According to r2SCAN meta-GGA, La₂CaSrSb₂Te₂ (space group I4/mmm, tetragonal) has a formation energy per atom of -1.72 eV per atom.

At the DFT (PBEsol) level, Y11Ga20TiO48 (space group F222) shows a formation energy per atom of -2.59 eV per atom.

According to HSEsol, Pb₈Li₆NaCl₂₄ (space group P1̄, triclinic) has a formation energy per atom of -1.43 eV per atom.

At the r2SCAN meta-GGA level, YNaCs₂Br₆ (space group R3̄m, rhombohedral) shows a formation energy per atom of -2.10 eV per atom.

At the DFT (PBEsol) level, Ti6GaC5Sb (space group P3m1) shows a formation energy per atom of -0.80 eV per atom.

According to r2SCAN meta-GGA, InLi₃GeSe₅ (space group Pna2₁, orthorhombic) has a formation energy per atom of -0.96 eV per atom.

According to r²SCAN+rVV10, Sn₃Ba (space group P6₃/mmc, hexagonal) has a formation energy per atom of -0.54 eV per atom. Measurements on it find a formation enthalpy of -46.5 kcal/mol (298 K).

At the r2SCAN meta-GGA level, Cu2Ga3Al3TeS9 (space group P1) shows a formation energy per atom of -0.89 eV per atom.

At the r2SCAN meta-GGA level, AlGaCu₂Se₄ (space group I4̄, tetragonal) shows a formation energy per atom of -0.67 eV per atom.

According to r²SCAN+rVV10, Zn₄SrS₅ (space group P2₁3, cubic) has a formation energy per atom of -1.19 eV per atom.

According to r²SCAN+rVV10, Ca2IrSi (space group R3m) has a formation energy per atom of -0.64 eV per atom.

According to r2SCAN meta-GGA, Zn₇CuGe₈N₁₆ (space group P1, triclinic) has a formation energy per atom of -0.26 eV per atom.

According to r2SCAN meta-GGA, V₃S₄ (space group C2/m, monoclinic) has a formation energy per atom of -1.30 eV per atom.

At the r2SCAN meta-GGA level, Pt₅Ba (space group P6/mmm, hexagonal) shows a formation energy per atom of -0.57 eV per atom.

According to r2SCAN meta-GGA, Pb4Re6O19 (space group I23) has a formation energy per atom of -1.62 eV per atom.

According to r2SCAN meta-GGA, MnGaO3 (space group P-1) has a formation energy per atom of -2.04 eV per atom.

At the r2SCAN meta-GGA level, WTa₄Sc₇NaC₉F₆ (space group P1, triclinic) shows a formation energy per atom of -1.78 eV per atom.

At the r²SCANh level, Sn₃Ti₁₆TeO₄₀ (space group P1, triclinic) shows a formation energy per atom of -2.98 eV per atom.

According to r2SCAN meta-GGA, CuOs₃₅ (space group P6̄m2, hexagonal) (non-spin-polarized) has a formation energy per atom of 0.03 eV per atom.

At the r2SCAN meta-GGA level, AlSiCN (space group Pca2₁, orthorhombic) shows a formation energy per atom of -0.94 eV per atom.

At the r²SCAN+rVV10 level, ScHfBi2 (space group P-3m1) shows a formation energy per atom of -0.55 eV per atom.

According to HSE06 hybrid DFT, Sn₂Ag₁₅P₁₅N₃₂ (space group I4̄, tetragonal) has a formation energy per atom of -0.04 eV per atom.

According to r2SCAN meta-GGA, Nb₄RbO₁₀ (space group C2/m, monoclinic) has a formation energy per atom of -2.80 eV per atom.

At the HSE06+D3 level, enargite Cu₃AsS₄ shows a formation energy per atom of -0.28 eV per atom. When it is measured, the formation enthalpy is -172.2 kJ/mol (powder, 298 K, EMF).

According to r²SCAN+U, Ba16Cu7Hf2Te7O48 (space group P4/mmm) has a formation energy per atom of -2.29 eV per atom.

According to r²SCAN+U, Mn₂CoO₆ (space group P4₂/mnm, tetragonal) has a formation energy per atom of -1.50 eV per atom.

At the r2SCAN meta-GGA level, CoV₆Si (space group Pm3̄, cubic) shows a formation energy per atom of -0.30 eV per atom.

At the optB88-vdW level, LiAgVO₄H (space group P2₁, monoclinic) shows a formation energy per atom of -1.81 eV per atom.

According to r2SCAN meta-GGA, Mo₇VPd₄N₆ (space group P6̄m2, hexagonal) has a formation energy per atom of -0.44 eV per atom.

At the HSE06 hybrid DFT level, AlLaSrBaS₅ (space group Ima2, orthorhombic) shows a formation energy per atom of -2.11 eV per atom.

At the HSE06+D3 level, BAs (space group R3m, rhombohedral) shows a formation energy per atom of -0.14 eV per atom.

According to r²SCAN+rVV10, NaBi4S7 (space group P-3m1) has a formation energy per atom of -0.49 eV per atom.